{"formula": "Ba2SrO3", "sg": "Immm", "xc": "DSH", "calculated E_g^dir [eV]": 4.811}
{"formula": "SrCaHf2N4", "sg": "P4mm", "case": "+1.6% biaxial strain in the (001) plane", "xc": "r2SCAN+D3(BJ)", "calculated E_g^dir [eV]": 1.954}
{"formula": "Mg2ZnAs2", "sg": "P3m1", "case": "-2.25% biaxial strain in the (0001) plane, other dimensions held", "xc": "mTASK", "calculated E_g^dir [eV]": 2.253}
{"formula": "Cd4Zn3S6Se", "sg": "R3m", "case": "+1% biaxial strain in the (0001) plane", "xc": "HSE06 hybrid DFT", "calculated E_g^dir [eV]": 1.741, "energy relative to the unstrained structure [meV atom⁻¹]": 1.585, "average in-plane stress (tensile positive) [GPa]": 1.069}
{"formula": "Al5PSb4", "sg": "I-4", "case": "+1.2% biaxial strain in the (001) plane", "xc": "DFT-LDA", "calculated E_g^dir [eV]": 1.385}
{"formula": "Cs4BaSr3Bi4", "sg": "I-42m", "case": "+1.6% biaxial strain in (001), no Poisson relaxation", "xc": "r2SCAN meta-GGA", "calculated E_g^dir [eV]": 1.090}
{"formula": "BaScLiSSe2", "sg": "Cmcm", "xc": "HSE06 hybrid DFT", "calculated E_g^dir [eV]": 2.394}
{"formula": "ordered Ga0.75Al0.25Sb", "sg": "P3m1", "xc": "r2SCAN0", "calculated E_g^dir [eV]": 1.605}
{"formula": "Mg6ZnO7", "sg": "I4/mmm", "case": "+2.4% biaxial strain in the (110) plane", "xc": "WC", "calculated E_g^dir [eV]": 3.422}
{"formula": "Sc2O2S", "sg": "P-3m1", "case": "-3% uniaxial strain along [0001]", "xc": "LAK", "calculated E_g^dir [eV]": 3.703}
{"formula": "MgCdZn2Se2S2", "sg": "C2", "case": "-2.25% biaxial strain in (001), no Poisson relaxation", "xc": "r2SCAN meta-GGA", "calculated E_g^dir [eV]": 2.401}
{"formula": "KAgZn3O4", "sg": "Cm", "case": "+1.6% biaxial strain in the (010) plane", "xc": "DD-r2SCANH", "calculated E_g^dir [eV]": 2.366}
{"formula": "RbKCaSnO4", "sg": "P2/m", "case": "+3% biaxial strain in (001), no Poisson relaxation", "xc": "HSE06 hybrid DFT", "calculated E_g^dir [eV]": 3.470}
{"formula": "MgCd2S3", "sg": "Cmc21", "xc": "r2SCAN+D3(BJ)", "calculated E_g^dir [eV]": 2.455}
{"formula": "chalcopyrite CdGeP2", "xc": "HISS", "calculated E_g^dir [eV]": 2.091, "lab value": "band gap = 1.8 eV (chalcopyrite, 298 K)"}
{"formula": "Zn3STe2", "sg": "P63mc", "xc": "GW (G₀W₀@PBEsol)", "calculated E_g^dir [eV]": 1.185}
{"formula": "ordered Mg0.25Cd0.75Te", "sg": "Pmm2", "xc": "HSE06 hybrid DFT", "calculated E_g^dir [eV]": 1.921}
{"formula": "Na2CaHfTe4", "sg": "P2/m", "case": "P = 4 GPa", "xc": "HSE06 hybrid DFT", "calculated E_g^dir [eV]": 0.656}
{"formula": "ZnTe", "sg": "F-43m", "case": "-2.4% strain applied along the [110] axis", "xc": "SCAN", "calculated E_g^dir [eV]": 1.482, "lab value": "unstrained ZnTe (F-43m): band gap = 2.26 eV (298 K)"}
{"formula": "Ba4Zn3HgAs4", "sg": "P1", "case": "with the lattice vectors of Ca4Zn3HgAs4", "xc": "r2SCAN meta-GGA", "calculated E_g^dir [eV]": 0.547}
{"formula": "ordered Ga0.5Al0.5N", "sg": "R-3m", "case": "under +1.5% shear between [0001] and [1-100]", "xc": "DFT (PBEsol)", "calculated E_g^dir [eV]": 2.687}
{"formula": "AlP", "sg": "P42/mnm", "case": "-3% (100) biaxial strain", "xc": "evGW@r2SCAN", "calculated E_g^dir [eV]": 3.337, "lab value": "unstrained AlP (zincblende, F-43m): smallest direct gap = 3.63 eV (4 K, optical)"}
{"formula": "NaSnGaF6", "sg": "P312", "xc": "DD-RSH-CAM", "calculated E_g^dir [eV]": 7.503}
{"formula": "BiSeO", "sg": "I4/mmm", "case": "P = 6 GPa", "xc": "EV93", "calculated E_g^dir [eV]": 0.906}
{"formula": "GaAlPSb", "sg": "P-4m2", "case": "P = 3 GPa", "xc": "r2SCAN meta-GGA", "calculated E_g^dir [eV]": 0.720}
{"formula": "Cd4HgS4Se", "sg": "R3m", "xc": "HISS", "calculated E_g^dir [eV]": 1.383}
{"formula": "BaTa2As2O11", "sg": "R-3m", "xc": "r2SCAN+D3(BJ)", "calculated E_g^dir [eV]": 3.340}
{"formula": "K2PtS2", "sg": "Immm", "xc": "HSE06 hybrid DFT", "calculated E_g^dir [eV]": 3.067}
{"formula": "La4Se3O4", "sg": "Amm2", "case": "-0.8% biaxial strain in the (010) plane", "xc": "HISS", "calculated E_g^dir [eV]": 2.312, "lab value": "unstrained La4Se3O4 (Amm2): band gap = 1.89 eV (diffuse reflectance)"}
{"formula": "NaBiF6", "sg": "P312", "xc": "DFT (PBEsol)", "calculated E_g^dir [eV]": 3.176}
{"formula": "La2NbAsO8", "sg": "I-4m2", "xc": "DFT (PBEsol)", "calculated E_g^dir [eV]": 4.302}
{"formula": "KMgPCl6", "sg": "P312", "case": "+3.6% biaxial strain in the (10-10) plane", "xc": "r2SCAN meta-GGA", "calculated E_g^dir [eV]": 3.519}